tetragonal Gd-Ru-Pb compound GdRu<sub>2</sub>Pb<sub>2</sub> (I4/mmm) by PET-OMat-S (machine-learned potential) => mean atomic volume 23.3 A^3/atom
β-cobalt aluminide by RPBE => mean atomic volume 11.9 A^3/atom
orthorhombic copper bismuth sulfide CuBiS<sub>2</sub> (Pnma), uniaxially strained by -3% along [100] by PBE => mean atomic volume 22.2 A^3/atom; vs experiment: unstrained CuBiS2 (Pnma): volume = 21.85 Å³/atom (diffraction)
hexagonal rhenium diboride, external pressure of 1.5 GPa by PBEsol => mean atomic volume 8.9 A^3/atom; vs experiment: ReB2 (P63/mmc) at ambient pressure: volume = 9.08 Å³/atom (diffraction)